Simulation summary

We ran DFT-r2SCAN on a neutral bismuth monovacancy (V_Bi) (site 3 of 3) in Ca2Mg4AsBi3 (P3m1) (30-atom cell) and found that its mean outward NN displacement Δr around the defect is -0.111 Å and its maximum host-atom displacement Δr_max is 0.348 Å.
We ran PBE+D3(BJ) on Bi substituting for Se (site 1 of 2) in epsilon-InSe (P-6m2) (25% Bi) and found that its unit-cell parameter a is 3.990 Å, its lattice parameter c is 17.33 Å, its doped-site bond distance d_avg, averaged over the 3 nearest neighbours is 2.992 Å and its ΔV_atom/V_atom is 2.850 %.
When the (10-10) surface of FePd (P63/mmc) (7.0 Å film) is calculated with DFT-PBEsol, the γ_surf is 1.84 J m-2.
We ran DFT-PBEsol on a (100)-oriented Cu2TlSe2 surface (I4/mmm) (7.6 Å film) and found that its electronic density of states near the Fermi level (within about 0.2 eV) is 0.542 states/eV per atom.
When a (11-20)-oriented ordered Si0.5Sn0.5 surface (P3m1) (8.5 Å film, hydrogen-capped) is calculated with DFT-PBEsol (remark: doubtful: the reference from which the result counts may be unsound), the surface energy γ relative to the bulk crystal and gas-phase H2 is 0.302 J m-2.
When ZrMn2 Laves phase is calculated with SevenNet-0 (machine-learned potential), the ΔEf is -0.20 eV per atom. Experiment gives it a formation enthalpy of -74.1 kJ/mol (powder, high-temperature direct synthesis calorimetry).
When a neutral O interstitial in BiTe (P-3m1) (36-atom cell, Te-rich) is calculated with MACE-MPA-0+D3(BJ) (machine-learned potential), the energy of formation is -0.82 eV.
When a neutral native nitrogen interstitial (N_i) in Al2NP (R3m) (under -1.5% of biaxial strain in the (0001) plane (on the ordered crystal's own axes), 28-atom cell, from the pure elements) is calculated with DFT-PBE (remark: doubtful: it includes the strain energy of another functional's geometry), the energy of formation is 0.16 eV.
When AlScO3 (C2/m) is calculated with DFT-PBEsol, the cell volume per atom is 11.2 Å³/atom. In the lab, AlScO3 (Pnma) shows a volume of 9.30 Å³/atom (293 K, diffraction).
We ran DFT-PBE on a nanosheet of HfZrS2TeSe and found that its electron affinity (EA) is 5.21 eV.
We ran DFT-PBE on CuSe2 (Pnnm) and found that its cell volume per atom is 20.0 Å³/atom. In experiments on it, the volume is 19.43 Å³/atom (diffraction).
We ran DFT-PBE on a (110) slab of ZnO (about 10 Å thick, with Mg for the outermost Zn) and found that its average nearest-neighbor distance ⟨dNN⟩ is 1.945 Å, its thickness d from the bottommost to the topmost atom is 8.173 Å and its minimum distance d_min from a substitution site to any atom in the rest of the slab is 1.883 Å.
We ran DFT (LDA) on a nanosheet of ScCl3 (R-3) (2 layers) and found that its E_vac − E_VBM is 8.22 eV.
We ran PBE+D3(BJ) on HfSSe (P3m1) and found that its cell volume per atom is 22.9 Å³/atom.
We ran DFT-PBE on a (110)-oriented ordered Zr0.5Ti0.5Si2 surface (F222) (8.6 Å film) and found that its workfunction is 3.98 eV.
We ran HSE06@PBE on a (010)-oriented GaAl2Sb3 surface (Imm2) (13.2 Å film) and found that its electron affinity (EA) is 3.91 eV.